DFT results

Crystal, Symmetry, Theory, Result, lab value
hexagonal LaYCo₈B₂, P6/mmm, r²SCAN, electron occupation of the 3d subshell per cobalt atom 7.8; band center ε_3d − E_F of occupied Co states -2.38 eV; electron occupation of the 2p subshell per boron atom 2.7; band center ε_2p − E_F of occupied B states -4.19 eV, -
monoclinic AuGa₅Te₈, C2, HSE06, "theoretical direct gap E_g^dir 0.58 eV; theoretical fundamental gap including spin–orbit effects 0.40 eV; theoretical direct gap E_g,dir with spin-orbit coupling included 0.40 eV", -
tetragonal Ta₂Rh₂GaSb, I4̄2d, r²SCAN, bulk modulus B 185 GPa, -
Zr4C3P, P63/mmc, r²SCAN, mean Bader atomic volume of zirconium 12.0 Å^3; mean Bader atomic volume of carbon 15.1 Å^3; mean Bader atomic volume of phosphorus 21.8 Å^3, -
triclinic C₁₂H₁₃N₅O₂S, P1̄, r2SCAN+rVV10, effective mass of electrons at an angle of 17° to [11̄0] 5.6 m_e; effective mass of electrons at an angle of 14° to [110] 15 m_e; electron effective mass m_e* at 5° from c 33 m_e, -
full-Heusler Ni2HfSn, Fm-3m, r²SCAN, cell volume per atom 15 Å^3/atom, volume 15.19 Å³/atom (diffraction)
LaMg3As3, Pnma, r²SCAN, theoretical direct gap E_g^dir 0.81 eV, -
tetragonal Cs₄TiS₄, P4₂/nmc, HSE06, theoretical VBM–CBM gap 3.7 eV, -
monoclinic BaSc₄Si₅O₁₇, P2₁/m, r²SCAN, electron occupation of the 2p subshell per oxygen atom 5.1; mean energy of the filled oxygen 2p states measured from the valence band edge -2.35 eV, -
orthorhombic Mg₅Pd₆In, Immm, r²SCAN, energy width ΔE of the hyperbolic window 0.00 eV; average imaginary part of the interband relative permittivity (800–2500 nm) 15, -
tetragonal Ba₂CuZnO₄, P4/mmm, r2SCAN+U, first-neighbor distance r(Zn–O) 1.75 angstrom; first-neighbor distance r(Cu–O) 1.95 angstrom; first-neighbor distance r(Ba–O) 2.71 angstrom, -
Rb3PbMn2Br9, P-3m1, r2SCAN+U+rVV10, hull distance 45 meV/atom; mass per unit volume 4.29 g cm⁻³; DFT+SOC formation energy -1.476 eV per atom, -